DFT results

Ti3Hf2C2N3 (space group R3m), (0001) biaxial strain, ε = +1.2% by PBE -> (0001) out-of-plane strain -0.647 %
NaInI2O6 (space group Pc) by PBEsol -> electron effective mass m* 1.06 m_e
In2Ga4ScAlS12 (space group P1) by PBEsol -> electron effective mass m* 0.21 m_e
ordered Mg0.5Cd0.5Te (space group P3m1), (0001) biaxial strain, ε = +0.75% by HSE06@PBE -> calculated band gap 2.08 eV
wurtzite GaBi, 2 GPa by PBEsol -> density of states N(E) averaged over approximately E_F ± 0.2 eV 0.061 states/eV per atom
InGaCdO4 (space group R3m) by PBEsol -> calculated band gap 0.66 eV
fcc In by PBEsol -> density of states N(E) averaged over approximately E_F ± 0.2 eV 0.456 states/eV per atom, ⟨v_F⟩ 14.56 10⁵ m/s
brownmillerite Sr2In2O5 (space group Ima2), -0.8% uniaxial strain along [100] by MACE-MPA-0 (machine-learned potential) -> V/N 16.1 Å^3/atom; vs measured: unstrained Sr2In2O5 (Ima2): volume = 15.46 Å³/atom (diffraction)